First-principles data

1. Sc<sub>4</sub>HfZrN<sub>4</sub> (space group C2/m, monoclinic): TPSS (remark: doubtful: it includes the strain energy of another functional's geometry) E<sub>f</sub> -1.59 eV atom⁻¹
2. IrPt (space group P4/nmm, tetragonal), using the FePt cell parameters: AM05 N(E) within ~0.2 eV of E<sub>F</sub> 1.035 states/eV per atom, average band velocity magnitude at E<sub>F</sub> 4.833 10⁵ m/s
3. TiSiC<sub>2</sub> (space group P-4m2, tetragonal), +1% axial strain in the [001] direction: MACE-MPA-0 (machine-learned potential) (remark: without LO-TO splitting) top zone-centre optical mode 641 cm⁻¹
4. HfTiN2O (space group I4mm), +1.6% biaxial strain in the (110) plane: PET-OMAD-S (machine-learned potential) V/N 15.8 Å³ per atom
5. Y<sub>2</sub>S<sub>3</sub> (space group C2/c, monoclinic): optB88-vdW theoretical band gap E<sub>g</sub> 1.70 eV [lab value: Y2S3 (monoclinic, P21/m): band gap 2.58 eV]
6. Ag<sub>2</sub>SbGaO<sub>4</sub> (space group P-3m1, trigonal): MACE-MPA-0 (machine-learned potential) (remark: without LO-TO splitting) top zone-centre optical mode 576 cm⁻¹
7. W<sub>3</sub>N<sub>2</sub> (space group R-3m, rhombohedral): PBEsol lowest zone-center optical phonon frequency (negative if imaginary) 95.21 cm⁻¹
8. Li<sub>3</sub>Au<sub>3</sub>HF<sub>5</sub> (space group Cm, monoclinic): TASK CBM effective mass 1.32 m_0
9. GaAl<sub>2</sub>N<sub>3</sub> (space group P-3m1, trigonal), external pressure of 6 GPa: PBEsol theoretical E<sub>g</sub> (direct) 4.120 eV [lab value: GaAl2N3 (alloy, P63mc): band gap 4.87 eV (film, optical transmittance and reflectance)]
10. PtPd<sub>4</sub>Bi (space group C2/m, monoclinic): HSE06 theoretical band gap E<sub>g</sub> 0.00 eV
11. Ba<sub>4</sub>As<sub>2</sub>BrI (space group R-3m, rhombohedral): r2SCAN (remark: without LO-TO splitting) top zone-centre optical mode 165 cm⁻¹
12. V<sub>3</sub>Ge (space group P4/mmm, tetragonal): PBEsol in-plane ρλ product 10.79 10⁻¹⁶ Ω m², ρλ along the c-axis 7.834 10⁻¹⁶ Ω m²
13. Rh<sub>5</sub>Ni (space group P4/mmm, tetragonal), -2% axial strain in the [001] direction: HSE06 V/N 12.9 Å³ per atom
14. Mg<sub>4</sub>PtPdGe<sub>2</sub> (space group P-6m2, hexagonal): BEEF-vdW N(E) within ~0.2 eV of E<sub>F</sub> 0.248 states/eV per atom
15. ZrTiTe<sub>4</sub> (space group P2/m, monoclinic), -1% axial strain in the [001] direction: optB88-vdW total energy per atom referenced to zero strain 0.687 meV/atom, uniaxial tensile stress (negative in compression) -0.738 GPa
16. In<sub>2</sub>Al<sub>5</sub>Sb<sub>7</sub> (space group R3m, rhombohedral): AM05 theoretical band gap E<sub>g</sub> 0.62 eV
17. Au2Al (space group Cmc21): LAK N(E) within ~0.2 eV of E<sub>F</sub> 0.252 states/eV per atom
18. BiGaF<sub>6</sub> (space group R-3, rhombohedral), (11-20)-plane biaxial strain: +0.5%: PBE0+SOC (remark: doubtful: the k-points may have missed a band edge, or a crossing of bands) theoretical band gap E<sub>g</sub> 6.30 eV
19. cubic Laves phase TiCr<sub>2</sub>, +0.5% axial strain in the [111] direction: LDA N(E) within ~0.2 eV of E<sub>F</sub> 0.548 states/eV per atom, total energy per atom referenced to zero strain 0.121 meV/atom, uniaxial tensile stress (negative in compression) 1.052 GPa
20. Ta2VRh (space group P4/mmm): LDA N(E) within ~0.2 eV of E<sub>F</sub> 0.871 states/eV per atom, average band velocity magnitude at E<sub>F</sub> 3.309 10⁵ m/s
21. CaAuSi3 (space group I4mm), on the lattice of CaCuSi3: N12 theoretical band gap E<sub>g</sub> 0.00 eV
22. Mg<sub>3</sub>HgSSe<sub>3</sub> (space group Amm2, orthorhombic): HSE06 E<sub>f</sub> -1.15 eV atom⁻¹
23. PbSn<sub>2</sub>S<sub>3</sub> (space group P-3m1, trigonal), using the PbSn<sub>2</sub>Se<sub>3</sub> cell parameters: PBEsol nearest-neighbor distance averaged over all atoms 2.990 Å, average nearest-neighbor distance at the 6-coordinate S site 3.001 Å
24. Al<sub>3</sub>Zr (space group P4/mmm, tetragonal): PET-OMAD-S (machine-learned potential) E<sub>f</sub> -0.19 eV atom⁻¹ [lab value: Al3Zr (I4/mmm): formation enthalpy -206 kJ/mol (at 298 K, by solution calorimetry)]